[HSE06] wurtzite AlSb in No. 186: average volume per atom = 29.4 Å^3/atom [measured: AlSb (F-43m): volume = 28.86 Å³/atom (diffraction)]
[HSE06] Ta4Ru3Al(110) in No. 123, 8.5 Å film: calculated VBM–CBM gap = 0.00 eV
[optB88-vdW] pyrite-type PdF2, aluminum replacing palladium (AlPd), 1 in 8 (remark: doubtful: it includes the strain energy of another functional's geometry): ΔE_sub = -7.91 eV
[HSE06] SrPdIn in No. 187, neutral strontium monovacancy (VSr), 36-atom cell: density of electronic states g(E) within roughly 0.4 eV on either side of the Fermi level = 0.507 states/eV per atom